| Compound | Symmetry | Case | observed | Theory | Remark | Electron affinity (EA) [eV] |
|---|---|---|---|---|---|---|
| α-cristobalite GeO2 | No. 92 | (001)-oriented surface, 9.1 Å slab | - | HSE06 | - | 5.59 |
| wurtzite InN | - | (10-10)-oriented surface, 9.3 Å slab | InN (P63mc): electron affinity 5.8 eV (approximate value) | PBEsol | - | 4.85 |
| GaAl2As3 | - | (010) film, about 12 Å thick ({110} on the underlying cubic axes), with P for the outermost As | - | HSE06@PBE | - | 3.95 |
| AlBNP | P3m1 | (11-20) surface, 11.1 Å film | - | PBE | - | 3.47 |
| CdSiCTe | P3m1 | (11-20) surface, 7.7 Å film | - | PBE | - | 4.06 |
| InGaP2 | P3m1 | (11-20) surface, 10.0 Å film | - | PBEsol+D3 | - | 3.93 |
| monoclinic HfPtS4 | No. 10 | sheet, 1L | - | LDA | - | 5.45 |
| wurtzite GaN | P63mc | (10-10) surface, 8.4 Å film | electron affinity 4.06 eV ((10-10) face, scanning tunnelling spectroscopy in vacuum) | PW91 | - | 4.26 |
| ZrTiO4 | I-4m2 | (100) surface, 5.9 Å film | - | MS2 | - | 3.88 |
| rhombohedral ordered Sc0.5In0.5N | No. 166 | (11-20)-oriented surface, 8.2 Å slab | - | r2SCAN+D3(BJ) | - | 3.70 |
| Cs2LiVS4 | Fddd | (100) surface, 5.8 Å film | - | revPBE | - | 3.44 |
| Sb2S3 | - | sheet | - | PBEsol+D3(BJ) | - | 4.15 |
| Bi2OSe2 | - | sheet | - | PW91 | - | 4.36 |
| monoclinic InGa5Se4S2 | No. 8 | sheet, 1L | - | r2SCAN+D3(BJ) | doubtful | 3.72 |
| 4H-Ge | - | (0001)-oriented surface, film thickness: 6.7 Å, termination: H | - | HSEsol | - | 3.53 |
| orthorhombic ordered Sn0.25Si0.75 | No. 63 | (001)-oriented surface, film thickness: 4.0 Å, termination: H | - | HSE06@PBE | - | 2.68 |